Computed values

WTlOI4 (C2/m) / r2SCAN+rVV10 / V/N: 30.8 Å^3/atom
trigonal TiPtS₃Se (P3m1), -1.6% (0001) biaxial strain / r2SCAN+D3(BJ) / V/N: 19.6 Å^3/atom
Ti4NbCo3 (P4/mmm) / r²SCAN (remark: doubtful: the cells may be in different spin or electronic states, so their differences needn't come from the stated change) / V/N: 14.4 Å^3/atom
monoclinic TeO₂ (C2), +1.5% (100) biaxial strain / PBEsol (remark: doubtful: it relaxed to a cell whose proportions differ from the given one's by over 8%) / V/N: 15.4 Å^3/atom; vs experimental value: unstrained TeO2 (P41212): volume = 14.70 Å³/atom (diffraction)
Zr6NiGa2 (P-62m) / WC / V/N: 19.4 Å^3/atom
hexagonal NbB₂, -0.8% (10-10) biaxial strain / PET-OMAD-S (machine-learned potential) / V/N: 9.0 Å^3/atom
spinel Mg₂GeO₄ / PBEsol / V/N: 10.1 Å^3/atom; vs experimental value: volume = 10.01 Å³/atom (diffraction)
tetragonal MgCd₃Te₄ (I-42m) / r²SCAN / V/N: 34.9 Å^3/atom